HSE06+D3 predicts that cubic ytterbium titanate in Fd-3m has a formation energy of -3.43 eV atom⁻¹. Measurements on NiTe2 (P-3m1) find a = 3.86, c = 5.28 Å (C6). LAK predicts that CdI2-type nickel ditelluride has a lattice constant a of 3.912 Å and a cell parameter along the c axis of 5.939 Å. Experimentally, V2O3 (R-3c) has a formation enthalpy of -1219 kJ/mol, or -2.526 eV/atom (298 K, Kubaschewski thermochemical tables). rVV10 gives corundum-type vanadium trioxide a formation energy of -2.47 eV atom⁻¹. Measurements on AlN (F-43m) find a highest zone-centre phonon of 646 cm⁻¹ (film, infrared spectroscopic ellipsometry). RPBE predicts that zinc-blende aluminum nitride (remark: without LO-TO splitting) has a highest phonon wavenumber at q = 0 (without LO–TO splitting) of 623 cm⁻¹. In the lab, CoSi (P213) shows a C11 of 345.3 GPa (single crystal, 300 K) and a C12 of 133.2 GPa (single crystal, 6.5 K, sound velocities). optB86b-vdW gives FeSi-type cobalt monosilicide a shear modulus of a randomly oriented polycrystal of 118 GPa, a Young's modulus of a randomly oriented polycrystal of 301 GPa, an isotropic Poisson's ratio of 0.277, a C11 of 375 GPa, a C12 of 150 GPa and a C13 of 150 GPa. As measured, Mn5Si3O12 (Ia-3d) has a bulk modulus of 151.6 GPa (garnet (blythite), isothermal, high-pressure X-ray diffraction). r2SCAN+rVV10 predicts that Mn5Si3O12 in Ia-3d has a bulk modulus B of 166 GPa. Measurements on CrPt3 (Pm-3m) find a = 3.873 Å (diffraction). vdW-DF-cx predicts that L12-ordered CrPt3 has a lattice constant a of 3.873 Å. As measured, K2CrO4 (Pnma) has a volume of 16.84 Å³/atom (diffraction). SCAN predicts that tarapacaite (potassium chromate(VI)) has a mean atomic volume of 16.2 Å³ per atom. r2SCAN+D4 gives monoclinic Ce1 Na1 P2 Se6 in P21/c a formation energy of -0.93 eV atom⁻¹. Measurements on Ge (Fd-3m) find a C44 of 67.1 GPa (at room temperature, by ultrasonic waves, on a single crystal). r2SCANh predicts that germanium has a C33 of 132 GPa, a C44 of 71.1 GPa and a C66 of 71.1 GPa. Experimentally, Ho1 Ir2 (Fd-3m) has a = 7.49 Å (C15 Cu2Mg type). PBE0 gives cubic Ho1 Ir2 in Fd-3m a lattice constant a of 7.492 Å. r2SCAN+D4 gives Nowotny–Juza LiCdP a mean atomic volume of 18.6 Å³ per atom. In the lab, Mn3Ir (Pm-3m) shows a = 3.794 Å (γ', ordered Cu3Au type). revPBE+D3 gives L12 Mn3Ir in Pm-3m a lattice constant a of 3.644 Å. Experimentally, AgGaSe2 (I-42d) has a band gap of 1.8 eV (powder, optical band gap). DFT-PBE gives chalcopyrite AgGaSe2 in I-42d a calculated smallest direct gap of 0.22 eV. In the lab, ZrSiO4 (I41/amd) shows a refractive index of 1.95 (zircon, average value) and a size of the birefringence of 0.055 (zircon, at 589 nm). r2SCAN with independent particles and G0W0's gap, at 589 nm gives zircon-type ZrSiO4 (with r2SCAN cell and atomic positions) a RI of 1.86 and a birefringence Δn of 0.0557. When Pb4V2O4(Se2O5)(SeO3)4 (Fdd2) is measured, a = 12.215, b = 25.029, c = 13.015 Å (296 K, diffraction, on the paper's own axes). DFT (LDA) predicts that Pb4V2O4(Se2O5)(SeO3)4 in Fdd2 has a lattice constant a of 12.063 Å, a lattice parameter b of 24.203 Å and a cell parameter along the c axis of 12.659 Å. BEEF-vdW gives Nb4AlC3 MAX phase a mean atomic volume of 13.0 Å³ per atom. Experiment gives Ba5 In4 S7 Te4 (Imm2) a band gap of 2.13 eV (optical absorption edge). DFT (r2SCAN) gives orthorhombic Ba5 In4 S7 Te4 in Imm2 a calculated band gap Eg of 1.67 eV. rev-vdW-DF2 gives cubic perovskite potassium manganese trifluoride in Pm-3m a calculated band gap Eg of 2.40 eV. Experimentally, BaZn2As2 (tetragonal ThCr2Si2-type (beta), I4/mmm) has a band gap of 0.23 eV (ceramic, four-probe dc conductivity). G0W0 from HSE06 predicts that orthorhombic BaZn2As2 (with r2SCAN cell and atomic positions) has a calculated band gap Eg of 1.07 eV. Measurements on HgSe (F-43m) find a shear modulus of 14.8 GPa (isotropic average of measured elastic constants), a Poisson's ratio of 0.361 (isotropic average of measured elastic constants), a C11 of 69 GPa (0 K, 10 MHz ultrasonic pulse-echo) and a C12 of 51 GPa (single crystal). PBE0 predicts that zinc-blende mercuric selenide in F-43m has a shear modulus of a randomly oriented polycrystal of 16.3 GPa, a Young's modulus of a randomly oriented polycrystal of 44.3 GPa, an isotropic Poisson's ratio of 0.356, a C11 of 63.2 GPa, a C12 of 45.2 GPa and a C13 of 45.2 GPa. As measured, BeBr2 (Ibam) has a = 5.569, b = 10.405, c = 5.543 Å (diffraction, on the paper's own axes). r2SCAN+rVV10 gives BeBr2 in Ibam a lattice constant a of 5.492 Å, a lattice parameter b of 10.362 Å and a cell parameter along the c axis of 5.520 Å. In the lab, In2Te3 (cubic, F-43m) shows a formation enthalpy of -191 kJ/mol. BLYP predicts that In2Te3 in Imm2 has a formation energy of -0.39 eV atom⁻¹. Experimentally, LaRu4Sb12 (Im-3) has a = 9.27 Å (filled skutterudite). DFT (LDA) predicts that skutterudite LaRu4Sb12 has a lattice constant a of 9.206 Å. AM05 predicts that cubic Fe2 Sn1 V1 in Fm-3m has a formation energy of -0.08 eV atom⁻¹. When Zn2GeO4 (R-3) is measured, a = 14.233, c = 9.526 Å (undoped, XRD Rietveld refinement). revPBE+D3 predicts that Zn2GeO4 in R-3 has a lattice constant a of 14.370 Å and a cell parameter along the c axis of 9.617 Å. DFT (r2SCAN) predicts that tetragonal zirconium silicon sulfide in P4/nmm has a formation energy of -1.36 eV atom⁻¹. revPBE predicts that wurtzite-stannite Cu2CdGeS4 in Pmn21 has a formation energy of -0.37 eV atom⁻¹. Experiment gives MgS (Fm-3m) a highest zone-centre phonon of 240 cm⁻¹ (infrared spectroscopy). revPBE+D3 predicts that rock-salt magnesium sulphide in Fm-3m (remark: without LO-TO splitting) has a highest phonon wavenumber at q = 0 (without LO–TO splitting) of 271 cm⁻¹. DFT (r2SCAN) predicts that CdP4 in P21/c has a formation energy of -0.14 eV atom⁻¹. As measured, SmFeO3 (Pnma) has an optical gap of 2.06 eV. PBEsol-1/2 predicts that orthorhombic perovskite samarium orthoferrite (based on the r²SCAN + U crystal structure) (remark: 4f levels left out) has a calculated smallest direct gap of 1.68 eV. Experimentally, Ba2 Gd1 In1 Se5 (Cmc21) has a band gap of 2.24 eV (diffuse reflectance). hybrid DFT (HSE06) predicts that orthorhombic Ba2 Gd1 In1 Se5 in Cmc21 (geometry: r2SCAN-rVV10) has a calculated smallest direct gap of 2.01 eV.